First-principles data

ZrTiTa2Ir4Si4 (Pm); r2SCAN+rVV10; calculated band gap: 0.00 eV
Cs2Ag4Cl4IBr (Pm), -2.4% uniaxial strain along [001]; PBEsol; lattice constant a: 7.806 Å; lattice constant b: 5.767 Å; lattice constant c: 8.605 Å; density: 4.717 g/cm³; mean distance to the nearest neighbour: 2.739 Å; shortest distance from Ag to its first shell of neighbours: 2.549 Å
Li2Cu2SeTe (P4mm); r2SCAN; volume: 17.5 Å³/atom
Nb₂Se₅ (niobium selenide) (I4/mmm), under an applied pressure of 3 GPa; RPBE; volume: 38.4 Å³/atom
Pt3PdSi4 (Pm), +1.5% uniaxial strain along [100]; r2SCAN; volume: 15.1 Å³/atom
Zr₂HfTiO₈ (zirconium hafnium titanium oxide) (Immm), ε_biax = -0.8% in the (001) plane; PET-MAD-S 1.6+D3(BJ) (machine-learned potential); energy relative to the unstrained cell: 2.988 meV/atom; mean in-plane stress, positive in tension: -5.026 GPa
HfWO₄ (hafnium tungsten oxide) (P4/mmm); AM05; volume: 10.2 Å³/atom
SnCdO2 (P4mm); LDA+U; calculated band gap: 0.45 eV
YVCoAu intermetallic (Amm2); rSCAN; density of states within about 0.2 eV of the Fermi level: 0.637 states/eV per atom; mean Fermi velocity: 2.557 10⁵ m/s
VWO₅ (vanadium tungsten oxide) (I4mm); r2SCAN; volume: 16.4 Å³/atom
Mg₃PbS₄ (magnesium lead sulfide) (Pm-3m); PET-OMat-S (machine-learned potential); formation energy: -1.06 eV/atom
FeLa₂BiO₆ (iron lanthanum bismuth oxide) (R-3), uniaxially strained by +1.6% along [1-100]; r2SCAN; volume: 14.5 Å³/atom
NaCl-type cadmium selenide; PBE+D3; volume: 23.0 Å³/atom [expt.: CdSe (P63mc): volume 28.05 Å³/atom (diffraction)]
rock-salt germanium monosulfide; PET-OMAD-S (machine-learned potential) (remark: doubtful: it includes the strain energy of another functional's geometry); formation energy: -0.27 eV/atom [expt.: GeS (Pnma): formation enthalpy -69 kJ/mol (298 K)]
Ca5Ga2As6 (Pbam), +2.4% biaxial strain in the (100) plane; LAK; calculated smallest direct gap: 0.639 eV
RuCoNiSi₆ (ruthenium cobalt nickel silicide) (P3m1); SevenNet-l3i5 (machine-learned potential); volume: 13.6 Å³/atom
Ag₃In₃Bi₂ intermetallic (Pm), ε_biax = +1% in the (001) plane; r2SCAN; density of states within about 0.2 eV of the Fermi level: 0.375 states/eV per atom; energy relative to the unstrained cell: 0.390 meV/atom; mean in-plane stress, positive in tension: 0.178 GPa
SnGe (F-43m); LAK (remark: doubtful: it includes the strain energy of another functional's geometry); formation energy: 0.06 eV/atom
AlGaNP (Pc); PBE; calculated band gap: 0.00 eV
MoW3S8 (Imm2), +1.6% biaxial strain in the (001) plane; PBE+D3(BJ); hole mass (harmonic mean over directions): 0.690 m_e; energy relative to the unstrained cell: 3.867 meV/atom; mean in-plane stress, positive in tension: 2.293 GPa
Ti3Mo3C4Si2 (P3m1), +1.6% biaxial strain in the (0001) plane; PW91; density of states within about 0.4 eV of the Fermi level: 0.496 states/eV per atom
4H-SnS2 (P63mc); PBE+D3(BJ); calculated smallest direct gap: 1.429 eV [expt.: SnS2 (P-3m1): smallest direct gap 2.88 eV (optical measurement)]
Na₅Cl₄Br (I4/mmm); r2SCAN (remark: doubtful); hole mass (harmonic mean over directions): 1.605 m_e
Ag₂KPS₄ (I-42m), biaxially strained by +3% in the (100) plane, cell otherwise fixed; PBE; calculated band gap: 1.18 eV [expt.: unstrained Ag2KPS4 (I-42m): band gap 2.92 eV (powder, optical absorption edge)]